Al5N2AsSb2 (space group Cm) | PBEsol (remark: without LO-TO splitting) | highest zone-center phonon frequency: 653 cm⁻¹
HfAuSn (space group F-43m) | HSE06 | elastic constant C44: 35.53 GPa | Poisson's ratio (Hill average): 0.385 | longitudinal speed of sound in a polycrystal: 3.644 km/s | transverse speed of sound in a polycrystal: 1.578 km/s | elastic Debye temperature: 188.1 K
BaSn2S3 (space group I4/mmm) | mTASK | hole mass (harmonic mean over directions): 0.162 m_e | median energy of the optical transitions: 3.804 eV
CaMg2NBi (space group P4/mmm) | sX-LDA (remark: doubtful: it includes the strain energy of another functional's geometry) | energy of mixing from Ca3NBi and Mg3NBi in the Pm-3m structure: 19.52 meV/atom
wurtzite CdSe (space group P63mc) | r2SCAN | mean lattice thermal conductivity at 300 K: 8.212 W/(m K) | lattice thermal conductivity across the c axis at 300 K: 8.089 W/(m K) | lattice thermal conductivity along the c axis at 300 K: 8.459 W/(m K) | mean lattice thermal conductivity at 300 K with a single isotope of each element: 8.429 W/(m K) [measured: thermal conductivity 9 W/(m K) (295 K), thermal conductivity 6.2 W/(m K) (hexagonal, point group 6mm, single crystal, in the basal plane, 293 K), thermal conductivity 6.9 W/(m K) (hexagonal, point group 6mm, single crystal, along c, 293 K)]
NbS2IBr (space group P-1) | rVV10 | formation energy: -1.0 eV per atom
TaSi3CGe3 (space group R3m) | PBEsol | lowest optical phonon at the zone centre (negative if imaginary): 44.48 cm⁻¹
ordered K0.5Na0.5AgC2N2 (space group P2/m) | PET-OMat-S (machine-learned potential) (remark: without LO-TO splitting) | highest zone-center phonon frequency: 2184 cm⁻¹
Ni5SiP (space group P4/mmm) | PBEsol+DMFT | largest lasting moment of a d shell in the paramagnet: 0.048 μB | largest instantaneous moment of a d shell: 0.992 μB | mass enhancement of the quasiparticles: 1.287
Ca2CdH6 (space group Fm-3m) | HSE06 | calculated smallest direct gap: 1.303 eV
ordered MgZn0.5Cd0.5TiO4 (space group Imm2) | r2SCAN | volume: 11 Å³ per atom
RbBrF6 (space group R-3m), +3% biaxial strain parallel to (10-10) | PET-OMat-S (machine-learned potential) | energy relative to the unstrained cell: 2.179 meV/atom | mean in-plane stress, positive in tension: 0.639 GPa
InGaBP3 (space group P63mc) | PBEsol | bulk modulus: 86 GPa
AlBN2 (space group P-4m2), at p = 7.5 GPa | PBEsol | lowest optical phonon at the zone centre (negative if imaginary): 226.4 cm⁻¹ | mean lattice thermal conductivity at 300 K: 152.7 W/(m K) | lattice thermal conductivity across the c axis at 300 K: 177.4 W/(m K) | mean lattice thermal conductivity at 300 K with a single isotope of each element: 156.8 W/(m K)
Ba6Bi3IBr2 (space group C2/m) | PBEsol (remark: without LO-TO splitting) | highest zone-center phonon frequency: 105 cm⁻¹
BaMgTe2 (space group Cmcm) | r2SCAN | hole mass (harmonic mean over directions): 0.524 m_e
Ba2Bi2O2Te3 (space group C2/m) | PBEsol (remark: doubtful) | static dielectric constant: 36
B4N3P (space group Cm), -0.5% biaxial strain in the (001) plane | vdW-DF-C09 | calculated band gap: 0.8 eV
BaSO4 (space group I41/amd) | r2SCAN | formation energy: -2.4 eV per atom [measured: BaSO4 (Pnma): formation enthalpy -1473.2 kJ/mol (298 K)]
Ba2PtO4 (space group Cmmm) | evGW0@r2SCAN | calculated band gap: 2.0 eV
CsRbBi2S4 (space group C2) | PBEsol | elastic Debye temperature: 131.0 K
Ag2CdSiSSe3 (space group Cm), +1% biaxial strain parallel to (001) | HSE06 | longest distance from Ag to its first shell of neighbours: 2.667 Å | strain normal to the (001) plane: -1.314 %
TiMo (space group Amm2) | EAM (force field) | volume: 17 Å³ per atom
In2GaP3 (space group R3) | OFR2 | hole mass (harmonic mean over directions): 0.206 m_e